DFT results

SrCa3Rh [P-1] by r2SCAN+SOC -> volume per atom 36.0 Å3/atom
Nb$_{4}$GeSe$_{8}$ [F$\bar{4}$3m, No. 216] by GGA-PBEsol -> volume per atom 21.6 Å3/atom
Fe$_{13}$Ir$_{3}$ [P4/mmm, No. 123] by HSE -> volume per atom 12.9 Å3/atom
ordered Ir$_{3}$Te$_{1.5}$S$_{0.5}$ [R3, No. 146] by GGA-PBEsol -> volume per atom 18.7 Å3/atom
ordered In$_{0.75}$Ga$_{0.25}$Se [Pm$\bar{3}$m, No. 221] by GGA-PBEsol -> volume per atom 23.5 Å3/atom
boron phosphide [P4$_{2}$/mnm, No. 136] by r²SCAN -> volume per atom 12.3 Å3/atom; vs observed: BP (F-43m): volume = 11.68 Å³/atom (diffraction)
Pt4CuAl3 [Fmmm] by PET-OMAD-S (machine-learned potential) -> volume per atom 13.9 Å3/atom
ordered PbSnS$_{0.5}$Te$_{0.75}$Se$_{0.75}$ [P2/m, No. 10] by vdW-DF3-opt1 -> volume per atom 28.9 Å3/atom